| crystal | symmetry | system | method | remark | result | experiment |
|---|---|---|---|---|---|---|
| rhombohedral Cd₂YAsO₆ | R3 | - | vdW-DF-cx | - | hole effective mass (harmonic mean over directions) 2.853 m_e | - |
| monoclinic CaPb₂Br₂Cl₄ | Cm | - | vdW-DF-C09 | - | arithmetic mean of the Voigt and Reuss shear moduli 9.44 GPa; isotropic Young's modulus in the Voigt–Reuss–Hill (VRH) scheme 25.44 GPa; ω_max(Γ) of the simulation cell 256.5 cm-1; VRH Poisson's ratio 0.347; longitudinal sound speed in the polycrystalline material 2.895 km/s; polycrystalline shear wave velocity 1.401 km/s | - |
| rhombohedral Sn₃SeS₅ | R3 | -2.25% strain applied along the [112̄0] axis | GW (G₀W₀@r2SCAN) | - | theoretical Eg^dir 2.350 eV | - |
| trigonal AgAlSe₂ | P3m1 | - | DFT (r2SCAN) | - | mean atomic volume 21.4 A^3/atom | AgAlSe2 (I-42d): volume 23.83 Å³/atom (diffraction) |
| orthorhombic YAgSSe | Cmm2 | +2.25% strain applied along the [010] axis | r2SCAN+D3(BJ)-ATM | doubtful | average ε∞ 7.542; direction-averaged n(0) 2.746 | - |
| orthorhombic Al₄NAs₃ | Amm2 | biaxial ε∥ = +3%, (010) plane | DFT-PBEsol | - | lowest zone-center optical phonon frequency (negative if imaginary) -101.4 cm-1 | - |
| Na4Ca4As3P | P-43m | - | DFT-PBEsol | - | arithmetic mean of the Voigt and Reuss shear moduli 22.84 GPa; isotropic Young's modulus in the Voigt–Reuss–Hill (VRH) scheme 56.68 GPa; ω_max(Γ) of the simulation cell 244.7 cm-1; mixing energy relative to NaCaP and NaCaAs in the F4̄3m structure 1.393 meV per atom; VRH Poisson's ratio 0.241; longitudinal sound speed in the polycrystalline material 5.031 km/s | - |
| cubic Ca₃AsBr₃ | Pm3̄m | - | hybrid DFT (HSE06) | - | theoretical Eg 2.55 eV | - |
| trigonal Ni₂AgCuIn₂ | P3m1 | biaxial ε∥ = -3%, (112̄0) plane | DFT-PBEsol | doubtful | energy relative to the unstrained structure 18.00 meV per atom | - |
| monoclinic PbHgBr₂I₂ | C2/m | - | DFT (LDA) | - | bulk elastic modulus 19 GPa | - |
| rhombohedral TaTe₂H | R3m | - | rev-vdW-DF2 | - | lowest zone-center optical phonon frequency (negative if imaginary) 109.0 cm-1 | - |
| cubic ScIrSn | F4̄3m | - | DFT (r2SCAN) | without LO-TO splitting | maximum zone-center phonon frequency (no LO-TO splitting) 221 cm-1 | - |
| tetragonal NiAu₄Li | P4/mmm | - | r2SCAN+rVV10 | - | enthalpy of formation -0.12 eV atom⁻¹ | - |
| trigonal Ti₃TaSn₂ | P3̄m1 | - | hybrid DFT (HSE06) | - | enthalpy of formation -0.33 eV atom⁻¹ | - |
| monoclinic LaPdGa | C2/m | - | DFT-PBEsol | - | theoretical Eg 0.00 eV | - |
| monoclinic K₄H₂ClBr | P2/m | biaxial ε∥ = +3%, (001) plane | DD-RSH-CAM | - | theoretical Eg 6.55 eV | - |
| rhombohedral Y₂LuAlO₆ | R3̄ | - | r2SCAN+D3(BJ)-ATM | doubtful | hole effective mass (harmonic mean over directions) 1.273 m_e | - |
| monoclinic Tl₂HfBr₆ | C2/m | - | DFT-PBEsol | - | mean atomic volume 31.5 A^3/atom | - |
| tetragonal TiSiC₂ | P4̄m2 | - | PET-OMat-S (machine-learned potential) | - | bulk elastic modulus 172 GPa | - |
| tetragonal NiCu₂Si | I4̄m2 | - | vdW-DF-cx | - | DOS near EF (about ±0.2 eV) 0.425 states/eV per atom; average Fermi velocity 6.756 10⁵ m/s | - |
| Pd | R-3m | - | optPBE-vdW | - | mean atomic volume 15.5 A^3/atom | Pd (Fm-3m): volume 14.71 Å³/atom (diffraction) |
| chalcopyrite CuGaS₂ | - | - | evGW@r2SCAN | - | theoretical Eg^dir 1.919 eV | band gap 2.44 eV (chalcopyrite) |
| hexagonal WSnS₄ | P6̄m2 | - | DFT (r2SCAN) | - | theoretical Eg^dir 1.310 eV | - |
| monoclinic In₂Al₂N₃Sb | Pm | - | HISS | - | theoretical Eg 0.00 eV | - |
| monoclinic Ti₂NbV₂Fe | C2/m | biaxial ε∥ = -4.5%, (100) plane | DFT (r2SCAN) | - | lowest zone-center optical phonon frequency (negative if imaginary) 121.6 cm-1 | - |
| tetragonal LiCd₂AlSe₄ | I4̄2m | - | N12 | without LO-TO splitting | maximum zone-center phonon frequency (no LO-TO splitting) 354 cm-1 | - |
| orthorhombic Hf₂ZrTi₃Nb₃Pd₃ | Cmm2 | - | DFT-PBEsol | - | bulk elastic modulus 153 GPa | - |
| tetragonal Ca₄BiTe₂Br | I4/mmm | at 1 gigapascals | DFT (LDA) | - | lowest zone-center optical phonon frequency (negative if imaginary) 53.01 cm-1 | - |
| orthorhombic NiTaO₄ | F222 | at the lattice parameters of FeTaO₄ | r2SCAN+rVV10 | - | DOS near EF (about ±0.4 eV) 0.370 states/eV per atom; max. atomic spin moment ms 1.154 μ_B | - |
| tetragonal PbGe₇ | I4̄2m | - | PET-OMAD-S (machine-learned potential) | - | mean atomic volume 24.8 A^3/atom | - |
| half-Heusler ZrRuTe | - | +1.6% strain applied along the [111] axis | DSH | - | theoretical Eg 1.43 eV | - |
| monoclinic Cd₂ZnO₃ | Cc | at 5 gigapascals | hybrid DFT (HSE06) | - | theoretical Eg 1.28 eV | - |